Computed values

Task: estimate the GGA-PBEsol result for HfZr<sub>3</sub>Co<sub>4</sub>Pt<sub>4</sub>In<sub>4</sub> in P-43m.
Answer: average volume per atom 16.4 Å³ per atom

Q: What does GGA-PBEsol give for Mo<sub>4</sub>Pd<sub>5</sub>Pt<sub>3</sub> in C2?
A: The average volume per atom is 14.7 Å³ per atom.

Q: What does mBEEF give for HfZr2N in Cmmm?
A: The average volume per atom is 17.5 Å³ per atom.

Task: estimate the r²SCAN result for Be<sub>2</sub>SnPbAs<sub>4</sub> in I-4 (pressurized to 4 GPa).
Answer: average volume per atom 21.6 Å³ per atom

Q: What does r2SCAN+rVV10 give for MnSe in P-3m1 (+2% isotropic strain within the (0001) plane)?
A: The average volume per atom is 24.8 Å³ per atom.
Measurements on unstrained MnSe (P63mc) find a volume of 24.70 Å³/atom (diffraction).

Task: estimate the GGA-PBEsol result for Pb<sub>2</sub>SnS<sub>2</sub>Te in I4/mmm.
Answer: average volume per atom 27.5 Å³ per atom

Task: estimate the r2SCAN+D3(BJ) result for C<sub>18</sub>H<sub>16</sub>N<sub>4</sub>O<sub>2</sub> in P-1 (pressurized to 2 GPa).
Answer: average volume per atom 8.0 Å³ per atom
In experiments on C18H16N4O2 (P-1) at ambient pressure, the volume is 9.82 Å³/atom (293 K, diffraction).

Q: What does SevenNet-0 (machine-learned potential) give for Sr3ZnBi2O9 in P-3m1?
A: The average volume per atom is 14.8 Å³ per atom.

Q: What does GGA-PBEsol give for Pt3Cu2Zn3 in Immm?
A: The average volume per atom is 13.4 Å³ per atom.

Task: estimate the r²SCAN result for Pd9CuSn2 in P4/mmm (-1% uniaxial strain along [110]).
Answer: average volume per atom 15.5 Å³ per atom

Q: What does WC give for In2Sc3AlN6 in Pm?
A: The average volume per atom is 11.3 Å³ per atom.

Task: estimate the PET-OMAD-S (machine-learned potential) result for Ga<sub>2</sub>Ge<sub>2</sub>Te<sub>7</sub> in C2/m.
Answer: average volume per atom 37.4 Å³ per atom

Q: What does GGA-PBEsol give for LaRhSi2 in Cmcm (-1% uniaxial strain along [010])?
A: The average volume per atom is 18.8 Å³ per atom.

Q: What does r²SCAN give for YAB (YAl3B4O12) in R32 (at 4 GPa)?
A: The average volume per atom is 8.8 Å³ per atom.
Experiment gives YAl3B4O12 (R32) at ambient pressure a volume of 9.03 Å³/atom (diffraction).

Task: estimate the GGA-PBEsol result for Ba<sub>6</sub>SSe<sub>3</sub>Te<sub>2</sub> in C2/m (-2.4% isotropic strain within the (100) plane).
Answer: average volume per atom 35.4 Å³ per atom

Task: estimate the GGA-PBEsol result for ZrSnS<sub>4</sub> in P-4m2 (uniaxial strain ε = -3% along [001]).
Answer: average volume per atom 22.7 Å³ per atom